r2SCAN predicts that monoclinic ordered Cd0.5Hg0.5S0.75Te0.25 [Pm] has a formation energy from the elements of -0.47 eV per atom.
SevenNet-l3i5 (machine-learned potential) predicts that monoclinic Cr2Ta2C3 [C2/m] (+3% (010) biaxial strain) has a strain energy of 22.83 meV per atom and an average in-plane stress (σxx + σyy)/2 (tensile > 0) of 10.94 GPa.
r2SCAN predicts that monoclinic Cs2HgGeS4 [C2] (in the Cs2HgSnS4 lattice) (remark: without LO-TO splitting) has a highest optical phonon frequency at Γ of 402 1/cm.
PBEsol predicts that orthorhombic FePt5 [Cmmm] has a bulk elastic modulus of 268 GPa.
r2SCAN gives cubic ordered Al0.75Ga0.25Sb [P-43m] a formation energy from the elements of -0.26 eV per atom.
SevenNet-l3i5 (machine-learned potential) predicts that tetragonal Ti4MoRu3 [P4/mmm] has a C44 of 48.37 GPa, a VRH Poisson's ratio of 0.379, a polycrystalline longitudinal sound velocity of 6.075 km/s, a transverse wave speed cT in a polycrystalline solid of 2.679 km/s and a ΘD (elastic) of 365.4 K.
r2SCAN gives orthorhombic ZrSn [Cmcm] a lowest zone-center optical phonon frequency (negative if imaginary) of 56.93 1/cm.
r2SCAN gives cubic tungsten dioxide (WO2) [Fm-3m] (+1% biaxial strain parallel to (001), zero out-of-plane strain) (remark: without LO-TO splitting) a highest optical phonon frequency at Γ of 546 1/cm.
PET-MAD-S 1.6 (machine-learned potential) gives A15 vanadium-gallium (+1.5% (001) biaxial strain) a strain energy of 3.580 meV per atom and an average in-plane stress (σxx + σyy)/2 (tensile > 0) of 2.839 GPa.
PBEsol+D3(BJ) predicts that monoclinic Ba4CuAuO4Cl2 [C2/m] has an effective mass of electrons of 0.90 m0.
SevenNet-l3i5 (machine-learned potential) predicts that Rh2Sb [Fm-3m] has a formation energy from the elements of -0.36 eV per atom.
HSE06 gives tetragonal NbRuAl2 [P4/mmm] a bulk elastic modulus of 181 GPa.
LDA (VWN) predicts that orthorhombic dipotassium ditelluride (KTe) [Pbam] (-0.8% (001) biaxial strain) has a theoretical minimum direct band gap of 0.756 eV.
HSE06 gives monoclinic K2PbI4 [C2/m] a theoretical energy band gap of 3.23 eV.
LAK gives trigonal Sc2O [P-3m1] an average volume per atom of 16.1 Å3/atom.
WC gives cubic ScHfRuPt [F-43m] (in the ScHfRuCo lattice) a D(E) averaged from about 0.2 eV below to about 0.2 eV above EF of 0.694 states/eV per atom and a ⟨vF⟩ of 4.733 10⁵ m/s.
optPBE-vdW predicts that monoclinic Al2BNP2 [Cm] has a hole effective mass mh* harmonically averaged over directions of 0.418 m0.
r2SCAN predicts that BaYB2O6 [R-3] (remark: without LO-TO splitting) has a highest optical phonon frequency at Γ of 1248 1/cm.
r2SCAN predicts that trigonal KAgPbF6 [P312] has a theoretical density of 4.595 g/cm^3, an average distance from each atom to its closest neighbor of 2.188 angstrom, an a-axis lattice constant of 6.093 angstrom, a lattice constant c of 5.262 angstrom and an average K-site bond length (6 nearest neighbors) of 2.669 angstrom.
In the lab, GeO2 (P42/mnm) shows a volume of 9.21 Å³/atom (diffraction). MACE-MPA-0 (machine-learned potential) predicts that alpha-cristobalite GeO2 [P41212] has an average volume per atom of 16.1 Å3/atom.
HSE06 gives ZrTiAg [P4/mmm] a D(E) averaged from about 0.2 eV below to about 0.2 eV above EF of 0.382 states/eV per atom, a GH of 50.56 GPa, a VRH Young's modulus of 131.7 GPa, a C11 of 186.5 GPa, a C12 of 50.63 GPa and a C13 of 96.76 GPa.
PBEsol predicts that Ga2CO [I-42d] has an effective mass of electrons of 0.16 m0.
HSE06 gives TlGa3Al2P6 [P3m1] an average volume per atom of 21.4 Å3/atom.
HSE06 predicts that C54 TiSi2 [Fddd] (-3.6% biaxial strain in the (001) plane) has a lowest zone-center optical phonon frequency (negative if imaginary) of 204.8 1/cm.